DFT results

PBEsol predicts that Y3Au2Ga (space group P4/mmm) (+1.5% uniaxial strain along [100], other dimensions held) has a density of states N(E) averaged over approximately E_F ± 0.2 eV of 0.592 states/eV per atom, a strain energy of 2.071 meV atom⁻¹ and a uniaxial stress (+ tensile, − compressive) of 1.758 GPa.

Experiment gives MoB (Cmcm) a band gap of 0 eV (β, metallic, no gap). vdW-DF3-opt2 predicts that β-molybdenum monoboride has a calculated energy gap of 0.0 eV.

BLYP gives CdLi₂MgSb₂ (space group P-4m2) a calculated energy gap of 0.9 eV.

In experiments on CdAl2S4 (I-4), the highest zone-centre phonon is 447 cm⁻¹ (at room temperature, by Raman scattering, on a single crystal). PBEsol predicts that CdAl₂S₄ (cadmium thioaluminate) (space group P-42m) (remark: without LO-TO splitting) has a highest Γ-point phonon frequency of 470 cm⁻¹.

HSE06 predicts that CdGaSbSe (space group R3m) has a calculated energy gap of 0.9 eV.

vdW-DF predicts that AlBN2 (space group P-4m2) has a calculated energy gap of 3.0 eV.

PET-OMat-S (machine-learned potential) predicts that In₃N₇Sc₄ (space group R3m) (remark: without LO-TO splitting) has a highest Γ-point phonon frequency of 610 cm⁻¹.

In the lab, unstrained V2O3 (R-3c) shows a volume of 9.88 Å³/atom (diffraction). PET-OMat-S (machine-learned potential) predicts that corundum vanadium sesquioxide (ε_biax = -1% in the (11-20) plane) (remark: doubtful: it relaxed to a cell whose proportions differ from the given one's by over 8%) has a mean atomic volume of 11 Å^3/atom.

optB88-vdW predicts that CdPt (space group P4/nmm) has a density of states N(E) averaged over approximately E_F ± 0.2 eV of 0.489 states/eV per atom.

HSE12s+SOC gives CaHf₂Pt₃ (space group P4/mmm) a density of states N(E) averaged over approximately E_F ± 0.2 eV of 0.478 states/eV per atom.

PBEsol+DMFT gives Al₃VZr₂ (space group R-3m) (uniaxial [0001] strain of +2.4%, laterally clamped) a long-time d-shell moment in the paramagnet (maximum over sites) of 1.015 μB, a highest instantaneous on-site magnetic moment of the d electrons of 2.179 μB and a quasi-particle mass in units of the bare band mass of 1.507.

When MgGa2Se4 (I-4) is measured, the band gap is 2.96 eV (defect chalcopyrite-like, tetragonal, powder, 300 K, UV-Vis-NIR diffuse reflectance). MS1 gives defect chalcopyrite magnesium gallium selenide a calculated energy gap of 2.4 eV.

LDA gives InPt₃ (space group P6₃/mmc) a density of states N(E) averaged over approximately E_F ± 0.2 eV of 0.850 states/eV per atom.

HSE06 predicts that AgLa₂Sc (space group P4mm) has a Θ_D (elastic) of 183.1 K.

GFN1-xTB (tight binding) gives Al₆AsP₅ (space group P3m1) a lowest zone-center optical phonon frequency (negative if imaginary) of 47.29 cm⁻¹.

PET-OMAD-S (machine-learned potential) predicts that delta′-niobium nitride (space group P6₃/mmc) (at 10 gigapascals) (remark: without LO-TO splitting) has a highest Γ-point phonon frequency of 696 cm⁻¹.